Compound & Symmetry & System & experimental value & Method & Volume [A^3/atom] \\
\hline
Na2BaSiSe4 & I-42m & - & - & MACE-MPA-0 (machine-learned potential) & 28.8 \\
TiNi5As & P4/mmm & - & - & DFT (PBEsol) & 12.1 \\
hexagonal Sc$_2$ZrO (scandium zirconium oxide) & P6$_3$/mmc & - & - & MACE-MPA-0 (machine-learned potential) & 17.5 \\
UMn2Ge2 & I4/mmm & - & volume = 17.12 Å³/atom (diffraction) & MACE-MPA-0 (machine-learned potential) & 16.6 \\
monoclinic LaYFe$_2$CGe$_2$ & Cm & +1% [100] uniaxial strain & - & DFT (r2SCAN) & 17.3 \\
cubic MgTi$_3$C (magnesium titanium carbide) & Pm$\bar{3}$m & - & - & DFT (r2SCAN) & 15.4 \\
tetragonal Ca$_2$GeO$_4$ & I4/mmm & pressure: 16 GPa & Ca2GeO4 (Pnma) at ambient pressure: volume = 14.46 Å³/atom (295 K, diffraction) & hybrid DFT (HSE06) & 10.7 \\
orthorhombic Hf$_2$Zn$_3$Al$_3$ intermetallic & Pmmm & - & - & PET-MAD-S 1.6 (machine-learned potential) & 16.2 \\
Mg2LaZnP3 & P63/mmc & - & - & DFT (PBEsol) & 22.2 \\
tetragonal FePt$_{12}$In$_3$ intermetallic & P4/mmm & - & - & DFT (PBEsol) & 15.5 \\
monoclinic Ge$_3$Si$_3$C$_2$ & Pm & biaxially strained by +1% in the (001) plane & - & DFT (r2SCAN) & 16.4 \\
monoclinic Al$_6$As$_5$Sb & Pm & - & - & DFT (r2SCAN) & 23.9 \\
orthorhombic Fe$_5$Ni$_6$Ge (iron nickel germanide) & Immm & - & - & PET-OMat-S (machine-learned potential) & 11.4 \\
rhombohedral CaY$_3$Al$_8$ intermetallic & R3m & - & - & DFT (PBEsol) & 20.0 \\
Ba5In & P4/mmm & +1% uniaxial strain along [100] & - & DFT (PBEsol) & 51.4 \\
AgAuNiSn & P3m1 & at 10 GPa & - & r2SCAN-L & 16.4 \\